{"formula": "δ-molybdenum mononitride", "sg": "P63mc", "case": "-2% biaxial strain in the (0001) plane", "experiment": "unstrained MoN (hexagonal): density = 9.18 g/cm³ (theoretical (full) density); unstrained MoN (hexagonal, P63mc): a = 5.725, c = 5.608 Å (superstructure cell with doubled axes)", "xc": "DFT-LDA", "lattice constant a [Å]": 5.547, "lattice constant c [Å]": 5.669, "density [g/cm³]": 9.669, "mean distance to the nearest neighbour [Å]": 2.118, "shortest distance from Mo to its first shell of neighbours [Å]": 2.106, "longest distance from Mo to its first shell of neighbours [Å]": 2.173}
{"formula": "GST (Ge2Sb2Te5)", "sg": "Cm", "case": "+3% uniaxial strain along [001], other dimensions held", "experiment": "unstrained Ge2Sb2Te5 (amorphous): optical gap = 0.7 eV (Tauc gap, r = 2, approximate, Tauc plot)", "xc": "GGA-PBEsol", "calculated band gap [eV]": 0.00}
{"formula": "CoPdGe2Si2", "sg": "R-3m", "xc": "SevenNet-l3i5 (machine-learned potential)", "volume [Å³ per atom]": 15.4}
{"formula": "MoCoP2", "sg": "P-3m1", "xc": "MACE-MPA-0 (machine-learned potential)", "volume [Å³ per atom]": 12.9}
{"formula": "EuOs12C6", "sg": "R-3m", "xc": "PBE+U", "volume [Å³ per atom]": 12.8}
{"formula": "Li2BiSbS4", "sg": "Pmma", "case": "at 1.5 GPa", "xc": "r2SCAN+rVV10", "calculated band gap [eV]": 0.00}
{"formula": "ordered Cs0.5K0.5Cl", "sg": "R-3m", "case": "+0.5% biaxial strain in the (0001) plane", "xc": "GGA-PBEsol", "remark": "without LO-TO splitting", "top optical phonon [cm⁻¹]": 141}
{"formula": "AlB3N4", "sg": "P3m1", "case": "+2% biaxial strain in the (11-20) plane, other dimensions held", "xc": "GFN1-xTB (tight binding)", "calculated band gap [eV]": 0.80}
{"formula": "Tl3CeF6", "sg": "Fm-3m", "case": "at 2 GPa", "xc": "r²SCAN", "density of states within about 0.2 eV of the Fermi level [states/eV per atom]": 0.390, "spin polarisation near the Fermi level [%]": 68.15, "largest spin moment on one atom [μB]": 0.766}
{"formula": "Hf2TiMoSi2", "sg": "P21/m", "xc": "GGA-PBE", "shortest distance from Hf to its first shell of neighbours [Å]": 2.726, "longest distance from Hf to its first shell of neighbours [Å]": 3.114}
{"formula": "NaInF4", "sg": "R-3m", "xc": "PET-MAD-S 1.6 (machine-learned potential)", "shear modulus (Hill average) [GPa]": 28.63, "Young's modulus (Hill average) [GPa]": 75.48, "elastic constant C11 [GPa]": 125.1, "elastic constant C12 [GPa]": 70.94, "elastic constant C13 [GPa]": 40.70, "elastic constant C33 [GPa]": 89.08}
{"formula": "VSSe", "case": "free-standing 2D crystal, +1% biaxial strain in its plane", "xc": "GGA-PBE", "largest spin moment on one atom [μB]": 0.928, "energy relative to the unstrained cell [meV/atom]": 1.996, "mean in-plane stress, positive in tension [N/m]": 1.161}
{"formula": "cubic potassium tantalate", "case": "-3% uniaxial strain along [111]", "experiment": "KTaO3 (Pm-3m): electron mass = 0.5 m_e (density-of-states, degenerate n-type, Schottky barrier tunnelling)", "xc": "r²SCAN", "remark": "doubtful: the result may have an error that comes from the set-up or the analysis", "mean electron mass [electron masses]": 0.42}
{"formula": "YIn2N3", "sg": "P-3m1", "case": "on the lattice of YSc2N3", "xc": "GGA-PBE", "bulk modulus [GPa]": 221}
{"formula": "chromium(II) chloride (CrCl2)", "sg": "Pnn2", "experiment": "CrCl2 (Pnnm): volume = 22.88 Å³/atom (diffraction)", "xc": "optB88-vdW", "volume [Å³ per atom]": 22.1}
{"formula": "MoGeSi", "sg": "P4mm", "xc": "DFT-LDA", "volume [Å³ per atom]": 13.9}
{"formula": "PtSe2", "case": "sheet", "xc": "GGA-PBEsol", "remark": "without LO-TO splitting", "top optical phonon [cm⁻¹]": 237}
{"formula": "MgIn2SnO6", "sg": "P-6m2", "xc": "MACE-MPA-0 (machine-learned potential)", "volume [Å³ per atom]": 13.2}
{"formula": "AlB2-type ThAl2", "xc": "MACE-MPA-0 (machine-learned potential)", "shear modulus (Hill average) [GPa]": 60.12, "Young's modulus (Hill average) [GPa]": 147.0, "elastic constant C11 [GPa]": 201.9, "elastic constant C12 [GPa]": 53.14, "elastic constant C13 [GPa]": 65.15, "elastic constant C33 [GPa]": 87.30}
{"formula": "La2Co2O3Se2", "sg": "I4/mmm", "case": "spins ferromagnetic", "experiment": "La2Co2O3Se2 (I4/mmm): ordered moment = 3.53 μB (for Co, neutron powder diffraction)", "xc": "GGA-PBEsol", "largest spin moment on one atom [μB]": 2.220}
{"formula": "Cd3SeTe2", "sg": "P3m1", "xc": "PET-OMAD-S+D3(BJ) (machine-learned potential)", "volume [Å³ per atom]": 31.0}
{"formula": "CoSnS3", "sg": "R3c", "case": "spins ferromagnetic", "xc": "DFT-LDA", "net moment [μB per atom]": 0.00}
{"formula": "CaMnSSe", "sg": "Cm", "case": "+1.6% uniaxial strain along [100], other dimensions held", "xc": "PET-OMat-S (machine-learned potential)", "energy relative to the unstrained cell [meV/atom]": 1.648, "uniaxial stress, positive in tension [GPa]": 1.469}
{"formula": "SrAl2HfO6", "sg": "P4/mmm", "xc": "MACE-MPA-0 (machine-learned potential)", "volume [Å³ per atom]": 10.3}